Simulation summary

layered LiCoO2 (space group R-3m) | optB86b-vdW | elastic constant C33 226 GPa | elastic constant C44 64.6 GPa | elastic constant C66 127 GPa
mullite-type PbAlO(BO3) | rVV10 | elastic constant C33 156 GPa | elastic constant C44 83.9 GPa | elastic constant C66 51.6 GPa
CoP3 (space group Im-3) | vdW-DF-cx | elastic constant C33 337 GPa | elastic constant C44 115 GPa | elastic constant C66 115 GPa
cubic perovskite strontium titanium trioxide | HSE06 | elastic constant C33 356 GPa | elastic constant C44 126 GPa | elastic constant C66 126 GPa; vs measured: C44 = 124 GPa (cubic perovskite, 298 K)
HfGeO4 (space group I41/a) | r2SCAN0 | elastic constant C33 370 GPa | elastic constant C44 94.2 GPa | elastic constant C66 127 GPa
zincochromite (zinc chromite) | PBEsol | elastic constant C33 266 GPa | elastic constant C44 66.6 GPa | elastic constant C66 66.6 GPa
monazite neodymium(III) phosphate | HSE06+D3 | elastic constant C33 215 GPa | elastic constant C44 60.6 GPa | elastic constant C66 56.3 GPa
chalcopyrite cadmium germanium diarsenide | OFR2 | elastic constant C33 82.2 GPa | elastic constant C44 40.8 GPa | elastic constant C66 39.0 GPa; vs measured: C33 = 83.4 GPa (chalcopyrite, single crystal, 290 K, ultrasonic wave velocity), C44 = 43.2 GPa (single crystal), C66 = 40.8 GPa (tetragonal, single crystal, 298 K)
BaMnF4 (space group Cmc21) | MS2 | elastic constant C33 67.2 GPa | elastic constant C44 19.7 GPa | elastic constant C66 21.8 GPa
rutile MgF2 (space group P42/mnm) | PBEsol | elastic constant C33 195 GPa | elastic constant C44 51.6 GPa | elastic constant C66 94.0 GPa; vs measured: C33 = 201 GPa (single crystal), C44 = 55.2 GPa (single crystal, 298 K, ultrasonic pulse), C66 = 97.8 GPa (single crystal, 298 K, ultrasonic pulse)
chalcopyrite cadmium tin diarsenide | LDA | elastic constant C33 80.2 GPa | elastic constant C44 35.3 GPa | elastic constant C66 35.2 GPa
zinc-blende gallium monophosphide (space group F-43m) | RPBE | elastic constant C33 119 GPa | elastic constant C44 62.3 GPa | elastic constant C66 62.3 GPa; vs measured: C44 = 70.47 GPa (single crystal, 300 K)
pyrochlore yttrium dititanate (space group Fd-3m) | HSE06+D3 | elastic constant C33 384 GPa | elastic constant C44 114 GPa | elastic constant C66 114 GPa; vs measured: C44 = 97.18 GPa (single crystal, resonant ultrasound spectroscopy)
α-silver gallate | rev-vdW-DF2 | elastic constant C33 410 GPa | elastic constant C44 15.4 GPa | elastic constant C66 74.6 GPa
YLF (lithium yttrium tetrafluoride) | rev-vdW-DF2 | elastic constant C33 161 GPa | elastic constant C44 40.1 GPa | elastic constant C66 23.1 GPa; vs measured: C33 = 156 GPa (ultrasonic), C44 = 40.9 GPa (single crystal), C66 = 17.7 GPa (tetragonal, single crystal, 298 K)
chalcopyrite copper thiogallate | PBEsol | elastic constant C33 120 GPa | elastic constant C44 52.7 GPa | elastic constant C66 53.3 GPa
yttrium iron garnet (Y3Fe5O12) | HSEsol | elastic constant C33 287 GPa | elastic constant C44 80.2 GPa | elastic constant C66 80.2 GPa; vs measured: C44 = 76.6 GPa (298 K, ultrasonic velocities)
otavite (cadmium(II) carbonate) (space group R-3c) | PBE0 | elastic constant C33 105 GPa | elastic constant C44 33.7 GPa | elastic constant C66 45.7 GPa
diamond (carbon) | optB88-vdW | elastic constant C33 1050 GPa | elastic constant C44 554 GPa | elastic constant C66 554 GPa; vs measured: C44 = 577.4 GPa (diamond, single crystal, Brillouin scattering)
marcasite-type FeSe2 (space group Pnnm) | BEEF-vdW | elastic constant C33 215 GPa | elastic constant C44 66.9 GPa | elastic constant C66 102 GPa
pyrochlore lanthanum zirconium oxide | r2SCAN+D3 | elastic constant C33 285 GPa | elastic constant C44 94.8 GPa | elastic constant C66 94.8 GPa
NASICON-type RbTi2(PO4)3 | LDA | elastic constant C33 239 GPa | elastic constant C44 85.2 GPa | elastic constant C66 50.3 GPa
zinc-blende carborundum | r2SCAN+D4 | elastic constant C33 416 GPa | elastic constant C44 264 GPa | elastic constant C66 264 GPa; vs measured: C44 = 256 GPa (zinc blende (3C, beta), quoted earlier experiment)
rock-salt caesium hydride | optB86b-vdW | elastic constant C33 28.5 GPa | elastic constant C44 5.0 GPa | elastic constant C66 5.0 GPa